First-principles data

| Crystal | Symmetry | Case | Method | Remark | Result | lab value |
|---|---|---|---|---|---|---|
| Hf2Zr2SnS10 | P-1 | - | DFT (LDA) | - | calculated widest gap near the Fermi level 0.607 eV; calculated gap between filled and empty levels 0.607 eV | - |
| Cd8S4SeTe3 | P1 | neutral sulfur self-interstitial, 32-atom supercell | DFT (r2SCAN) | - | calculated widest gap near the Fermi level 0.825 eV; calculated gap between filled and empty levels 0.825 eV | - |
| Cd5Zn2S7 | P1 | - | HISS | - | calculated widest gap near the Fermi level 2.799 eV; calculated gap between filled and empty levels 2.799 eV | - |
| CsKNa2Te2 | P4mm | neutral vacant cesium site, 24-atom supercell | hybrid DFT (HSE06) | - | calculated widest gap near the Fermi level 2.628 eV; calculated gap between filled and empty levels 0.000 eV; largest spin moment on one atom 0.119 μB | - |
| HgZnSTe | P3m1 | - | B1WC | - | calculated widest gap near the Fermi level 0.469 eV; calculated gap between filled and empty levels 0.469 eV | - |
| Ga3AlP2As2 | Fmm2 | neutral arsenic-on-phosphorus antisite defect, 32-atom supercell | hybrid DFT (HSE06) | - | calculated widest gap near the Fermi level 1.910 eV; calculated gap between filled and empty levels 1.910 eV | - |
| rock-salt indium nitride | - | - | B3LYP | - | calculated widest gap near the Fermi level 1.350 eV; calculated gap between filled and empty levels 1.350 eV | InN (P63mc): band gap 0.7 eV (300 K, direct) |
| Pb3Zn2S2Te3 | Cm | neutral Pb-on-Te antisite (site 3 of 3), 30-atom cell | mBEEF | - | calculated widest gap near the Fermi level 0.556 eV; calculated gap between filled and empty levels 0.556 eV | - |
| LiMnSb | P4/nmm | - | B3LYP | - | calculated widest gap near the Fermi level 1.768 eV; calculated gap between filled and empty levels 1.768 eV; largest spin moment on one atom 4.399 μB | - |
| Cs2TeOF4 | Cmcm | neutral oxygen self-interstitial, 32-atom supercell | TASK | - | calculated widest gap near the Fermi level 4.809 eV; calculated gap between filled and empty levels 4.809 eV | - |
| chalcopyrite magnesium silicon arsenide | - | rhodium-for-magnesium substitution, substitution level 1/16 | hybrid DFT (HSE06) | doubtful | calculated widest gap near the Fermi level 0.831 eV; calculated gap between filled and empty levels 0.831 eV | undoped MgSiAs2 (I-42d): optical gap 1.83 eV (at an unstated temperature) |
| Al7PSb6 | I-4m2 | boron-for-aluminum substitution (site 1 of 4), substitution level 1/14 | B3PW91 | - | calculated widest gap near the Fermi level 1.762 eV; calculated gap between filled and empty levels 1.762 eV | - |
| WMoS3Te | Pm | neutral molybdenum-on-tungsten antisite defect (next to 5 S and 1 Te), 24-atom supercell | HSEsol | - | calculated widest gap near the Fermi level 1.032 eV; calculated gap between filled and empty levels 1.032 eV | - |
| Zr3GeO8 | I-42m | Cu substituting for Zr (4-fold site), 1 in 12 | r2SCAN50 | doubtful | calculated widest gap near the Fermi level 5.598 eV | - |
| potassium tantalate (KTaO3) | Pm-3m | - | hybrid DFT (HSE06) | - | calculated widest gap near the Fermi level 3.465 eV; calculated gap between filled and empty levels 3.465 eV | band gap 3.6 eV (powder, diffuse reflectance absorption spectroscopy) |
| ZrGe2N4 | Cc | In substituting for Zr, 16.7% In | r2SCAN0 | - | calculated widest gap near the Fermi level 2.826 eV; calculated gap between filled and empty levels 2.826 eV; net spin moment of the cell 1 μB; largest spin moment on one atom 0.640 μB | - |
| zinc-blende beryllium telluride | - | germanium-for-tellurium substitution, substitution level 1/27 | DFT-PBEsol | doubtful: the moment doesn't fit the electron count, so bands are partly filled on this k-mesh | calculated widest gap near the Fermi level 1.324 eV; calculated gap between filled and empty levels 0.000 eV | undoped BeTe (zinc blende, F-43m): band gap 2.8 eV (300 K, indirect, optical reflection) |
| Ba2CN2Br2 | C2/m | - | HSEsol | - | calculated widest gap near the Fermi level 4.849 eV; calculated gap between filled and empty levels 4.849 eV | - |
| Te4O9 | R-3 | zirconium-for-tellurium substitution (6-fold site), substitution level 1/8 | r2SCAN+rVV10 | - | calculated widest gap near the Fermi level 2.588 eV; calculated gap between filled and empty levels 0.000 eV | - |
| Pb6Cd2SeTe7 | Pm | neutral interstitial oxygen, 32-atom supercell | DFT (r2SCAN) | - | calculated widest gap near the Fermi level 0.729 eV; calculated gap between filled and empty levels 0.729 eV | - |
| RbLi2InCl6 | R-3 | neutral interstitial hydrogen, 30-atom supercell | DFT (r2SCAN) | - | calculated widest gap near the Fermi level 2.484 eV; calculated gap between filled and empty levels 0.958 eV | - |
| CsTlBr2 | R-3m | neutral vacant cesium site, 28-atom supercell | DSH | doubtful: the k-mesh, or the interpolation on it, may be too coarse | calculated widest gap near the Fermi level 4.166 eV | - |
| zinc aluminum telluride (ZnAl2Te4) | P-42m | indium-for-zinc substitution, substitution level 1/4 | HISS | - | calculated widest gap near the Fermi level 1.700 eV; calculated gap between filled and empty levels 0.000 eV | - |
| Pb4CdS5 | I4 | gallium-for-cadmium substitution, substitution level 1/4 | hybrid DFT (HSE06) | - | calculated widest gap near the Fermi level 1.453 eV; calculated gap between filled and empty levels 0.000 eV | - |
| Ge3STe2 | P1 | oxygen-for-sulfur substitution (site 2 of 2), substitution level 1/8 | hybrid DFT (HSE06) | - | calculated widest gap near the Fermi level 0.848 eV; calculated gap between filled and empty levels 0.848 eV | - |
| Rb4I4Cl23F | Cm | - | DFT-PBEsol | doubtful: the cell may not be fully relaxed | calculated widest gap near the Fermi level 1.880 eV; calculated gap between filled and empty levels 1.880 eV | - |
| Ag3SiF7 | Cm | - | DFT (LDA) | - | calculated widest gap near the Fermi level 1.102 eV; calculated gap between filled and empty levels 0.935 eV | - |
| AgGaSe2O8 | C2/m | vanadium-for-selenium substitution, substitution level 1/8 | hybrid DFT (HSE06) | - | calculated widest gap near the Fermi level 2.616 eV; calculated gap between filled and empty levels 0.070 eV; net spin moment of the cell 1 μB; largest spin moment on one atom 0.400 μB | - |
| kesterite Cu2ZnSnSe4 | I-4 | Pd substituting for Sn, 1 in 4 | hybrid DFT (HSE06) | - | calculated widest gap near the Fermi level 0.254 eV; calculated gap between filled and empty levels 0.000 eV | undoped Cu2ZnSnSe4 (tetragonal, I-4): band gap 1.0 eV |
| indium vanadate-V | - | phosphorus-for-indium substitution, substitution level 1/4 | MGGAC | - | calculated widest gap near the Fermi level 2.011 eV; calculated gap between filled and empty levels 0.402 eV | - |
| Cd2HgZn3Se6 | P3m1 | neutral zinc self-interstitial, 36-atom supercell | EV93 | - | calculated widest gap near the Fermi level 0.295 eV; calculated gap between filled and empty levels 0.196 eV | - |
| ZrIBr2 | Amm2 | sulfur-for-bromine substitution (site 1 of 3), substitution level 1/16 | r2SCAN+rVV10 | doubtful | calculated widest gap near the Fermi level 0.397 eV | - |